{"compound": "ErO6Sc3", "space_group": "#54", "method": "DFT (PBEsol)", "volume [Å³/atom]": 12.3}
{"compound": "Cu3Li3Nb2S8", "space_group": "#199", "method": "DFT (r2SCAN)", "volume [Å³/atom]": 23.5}
{"compound": "β-Al2TiO5", "space_group": "Cmcm", "method": "r2SCAN+rVV10", "volume [Å³/atom]": 10.1}
{"compound": "CaCs2O4Si", "space_group": "#31", "method": "DFT (r2SCAN)", "volume [Å³/atom]": 19.9}
{"compound": "I2NbSe2", "space_group": "#12", "method": "r2SCAN+rVV10", "volume [Å³/atom]": 30.3}
{"compound": "YAgS2", "space_group": "R-3m", "method": "DFT (r2SCAN)", "volume [Å³/atom]": 21.4}
{"compound": "LiO6SbW", "space_group": "#60", "method": "r2SCAN+rVV10", "volume [Å³/atom]": 10.7}
{"compound": "ReZn", "space_group": "#187", "method": "DFT (PBEsol)", "volume [Å³/atom]": 14.2}
{"compound": "Sb3SeTh2", "space_group": "#99", "method": "r2SCAN+rVV10", "volume [Å³/atom]": 28.2}
{"compound": "Ti6AuSb", "space_group": "Pm-3", "method": "DFT (r2SCAN)", "volume [Å³/atom]": 17.0}
{"compound": "As2F18Na3Sb", "space_group": "#147", "method": "DFT (r2SCAN)", "volume [Å³/atom]": 14.1}
{"compound": "Ga3Y2", "space_group": "#63", "method": "DFT (r2SCAN)", "volume [Å³/atom]": 22.1}
{"compound": "C4N4PdRb2", "space_group": "#2", "method": "hybrid DFT (HSE06)", "volume [Å³/atom]": 25.9}
{"compound": "Ga2LaPd3", "space_group": "#191", "method": "DFT (r2SCAN)", "volume [Å³/atom]": 18.3}
{"compound": "Na2HfF6 (sodium hexafluorohafnate(IV))", "space_group": "#162", "method": "DFT (PBEsol)", "volume [Å³/atom]": 14.0}
{"compound": "Cu15Li13Mg8Sb4", "space_group": "#164", "system": "without spin polarization", "method": "DFT (r2SCAN)", "volume [Å³/atom]": 16.1}
{"compound": "Re2SSe3", "space_group": "#44", "method": "r2SCAN+rVV10", "volume [Å³/atom]": 19.3}
{"compound": "Bi2LaTe", "space_group": "#63", "method": "r2SCAN+rVV10", "volume [Å³/atom]": 33.6}
{"compound": "B2 MgSc", "method": "DFT (r2SCAN)", "volume [Å³/atom]": 23.2}
{"compound": "Br7SeTa3", "space_group": "#156", "method": "r2SCAN+rVV10", "volume [Å³/atom]": 25.7}
{"compound": "Hf2Se2Ta3", "space_group": "#139", "method": "vdW-DF3-opt2", "volume [Å³/atom]": 19.4}
{"compound": "TlSe-type GaInSe2", "method": "rev-vdW-DF2", "volume [Å³/atom]": 25.7}
{"compound": "3R-copper aluminum dioxide", "method": "vdW-DF-cx", "volume [Å³/atom]": 10.0, "experimental value": "volume 10.04 Å³/atom (diffraction)"}
{"compound": "Cu9S5", "space_group": "R-3m", "method": "r2SCAN+rVV10", "volume [Å³/atom]": 14.5, "experimental value": "volume 15.33 Å³/atom (diffraction)"}
{"compound": "AsZr3", "space_group": "#62", "method": "DFT (r2SCAN)", "volume [Å³/atom]": 20.9}
{"compound": "AgInS2 (silver indium disulfide)", "space_group": "#166", "method": "DFT (r2SCAN)", "volume [Å³/atom]": 20.0, "experimental value": "volume 19.76 Å³/atom (diffraction)"}
{"compound": "LiZrPtAl", "space_group": "F-43m", "method": "DFT (r2SCAN)", "volume [Å³/atom]": 15.9}
{"compound": "perovskite CaH3Pd", "space_group": "#221", "method": "DFT (PBE)", "volume [Å³/atom]": 10.3}
{"compound": "GeO4Rb2Sr", "space_group": "#11", "method": "DFT (r2SCAN)", "volume [Å³/atom]": 19.0}
{"compound": "tetragonal LiO2Y", "method": "DFT (PBEsol)", "volume [Å³/atom]": 12.6, "experimental value": "LiO2Y (P21/c): volume 12.87 Å³/atom (diffraction)"}
{"compound": "Ba(N3)2 (barium diazide)", "space_group": "#12", "method": "DFT (r2SCAN)", "volume [Å³/atom]": 17.8}
{"compound": "CdGaPS", "space_group": "#31", "method": "hybrid DFT (HSE06)", "volume [Å³/atom]": 22.7}